According to r2SCAN, rock-salt CaO [Fm-3m] (+1.6% biaxial strain in the (111) plane) has an energy difference ΔE with respect to the unstrained lattice of 5.317 meV atom⁻¹ and an average in-plane stress (σxx + σyy)/2 (tensile > 0) of 3.786 GPa.

According to rev-vdW-DF2, Sc6Ga2O [#225] has a formation energy per atom of -1.0 eV atom⁻¹.

At the HSEsol level, Al3NiPt4 [#139] shows a D(E) averaged from about 0.4 eV below to about 0.4 eV above EF of 0.295 states/eV per atom and a highest Γ-point phonon frequency of the simulation cell of 360.3 1/cm.

At the HISS level, In4AlP4As [#119] (external pressure of 1 GPa) shows a V/N of 24 Å³ per atom.

According to PBEsol, MgAl2ZrO6 [#164] has a G_VRH of 79.93 GPa, a Young's modulus (Voigt–Reuss–Hill average) of 209.1 GPa, an elastic constant C11 of 270.2 GPa, an elastic constant C12 of 117.2 GPa and an elastic constant C13 of 146.1 GPa.

At the MACE-MPA-0 (machine-learned potential) level, Ta4V4AlSn3 [#10] shows a V/N of 18 Å³ per atom.

At the PET-OMAD-S (machine-learned potential) level, AgGaSe2 [P42/m] shows a V/N of 29 Å³ per atom. When AgGaSe2 (I-42d) is measured, the volume is 24.26 Å³/atom (diffraction).

At the mBEEF level, ordered Mg0.6Zn0.4Te [#119] (uniaxially strained by +0.75% along [001]) shows a V/N of 32 Å³ per atom.

At the r2SCAN level, TlIn4I2Br3 [#44] shows an average electronic part of the relative permittivity of 6.023 and a static refractive index n(0) averaged over directions of 2.454.

At the PBEsol level, PdNiSn4 [#123] (external pressure of 4 GPa) shows a V/N of 20 Å³ per atom.

At the HSE06 level, Ti4FeNi [#123] shows a theoretical E_gap of 0.0 eV.

According to AM05, TaWInC [P-6m2] has a D(E) averaged from about 0.2 eV below to about 0.2 eV above EF of 0.446 states/eV per atom.

At the HSE06+D3(BJ) level, Nb3WS8 [#12] shows a V/N of 17 Å³ per atom.

According to SCAN, KNa2As [#225] has a theoretical lowest direct bandgap of 1.202 eV.

According to r2SCAN+D4, CaThI2Br4 [C2] has a theoretical E_gap of 3.7 eV.

At the SCAN+rVV10 level, HgSnF6 [#148] shows a formation energy per atom of -2.3 eV atom⁻¹.

According to PET-MAD-S 1.6+D3(BJ) (machine-learned potential), AgMg2AlTe4 [I-42m] (at 1.5 GPa) has a wavenumber of the lowest-lying optical phonon at the Brillouin zone centre (negative if imaginary) of 31.63 1/cm.

At the PBEsol level, Ta2WNbP4 [#187] shows a D(E) averaged from about 0.2 eV below to about 0.2 eV above EF of 0.314 states/eV per atom, a G_VRH of 139.4 GPa, a Young's modulus (Voigt–Reuss–Hill average) of 345.5 GPa, an elastic constant C11 of 328.4 GPa, an elastic constant C12 of 116.9 GPa and an elastic constant C13 of 174.2 GPa.

According to PBEsol, defect stannite ZnIn2Se4 has a wavenumber of the lowest-lying optical phonon at the Brillouin zone centre (negative if imaginary) of 62.48 1/cm, an isotropic average of the lattice thermal conductivity tensor at room temperature of 4.633 W m⁻¹ K⁻¹, a κph(300 K) perpendicular to the c axis of 4.609 W m⁻¹ K⁻¹, a c-axis phonon thermal conductivity κph at room temperature of 4.682 W m⁻¹ K⁻¹ and a lattice thermal conductivity (κxx + κyy + κzz)/3 at room temperature with one isotope per element of 4.711 W m⁻¹ K⁻¹.

At the TASK level, In2AlAs3 [#44] shows a theoretical lowest direct bandgap of 1.495 eV.

At the r2SCAN level, Sn3GeSi6 [R3m] (+3.38% shear strain between [0001] and [11-20]) (remark: without LO-TO splitting) shows a highest optical phonon frequency at Γ of 464 1/cm.

At the HSE06 level, Ac2YTl3Te6 [#12] (under biaxial strain of -1% in the (010) plane) shows a unit-cell edge length a of 8.046 Å, a cell length b of 14.15 Å, a unit-cell edge length c of 8.499 Å, a mass per unit volume of 6.949 g/cm³, a mean nearest-neighbour distance of 3.233 Å and a shortest bond length from Te to its first coordination sphere of 3.121 Å.

According to LDA, 2H-VS2 has a D(E) averaged from about 0.2 eV below to about 0.2 eV above EF of 0.966 states/eV per atom, a largest local magnetic moment (spin contribution) of 0.000 μB and a spin polarization around the Fermi energy of -14.34 %.

According to MACE-MPA-0 (machine-learned potential), Ba2TaSnO6 [P4/mmm] (remark: without LO-TO splitting) has a highest optical phonon frequency at Γ of 553 1/cm.